Simulation summary

Calculations on Ti3WIn2 (P4/mmm) with PBEsol yield a compression modulus of 130 GPa.

Calculations on CsCd4Bi3 (P4/mmm) with PET-MAD-S 1.6 (machine-learned potential) yield a compression modulus of 21 GPa.

Calculations on MgLaPt2Al2 (P-3m1) with PBEsol yield a compression modulus of 103 GPa.

With PBEsol, we obtain for Cd2MgZn3Te6 (P1) a compression modulus of 44 GPa.

With LDA, we obtain for LiTaO2 (P63/mmc) a compression modulus of 184 GPa.

Calculations on Ti2VWN2 (P4mm) with PET-MAD-S 1.6 (machine-learned potential) yield a compression modulus of 161 GPa.

With PET-OMat-S (machine-learned potential), we obtain for Ga2SSe2 (Imm2) a compression modulus of 25 GPa.

Calculations on Ta3NbVN5 (P3m1) with PBEsol yield a compression modulus of 351 GPa.

With LDA, we obtain for PbBi2SnO6 (R3) (remark: doubtful: the cell is unstable against strain in DFT) a compression modulus of 92 GPa.

With PET-OMat-S (machine-learned potential), we obtain for Sr2CaAu (Amm2) a compression modulus of 20 GPa.

Calculations on molybdenum diphosphide (C2/m) with HISS yield a compression modulus of 214 GPa. In the lab, MoP2 (Cmc21) shows a bulk modulus of 238 GPa (equation-of-state fit to compression data).

With PBEsol, we obtain for Y2ZnIn (P4/mmm) a compression modulus of 67 GPa.